C20H22CuO4 (P-1): calculated and measured properties

Volume. Calculations give 8.75 Å³/atom with r²SCAN+rVV10. Measurements give 9.81 Å³/atom (298 K, diffraction) and 9.38 Å³/atom (200 K, diffraction).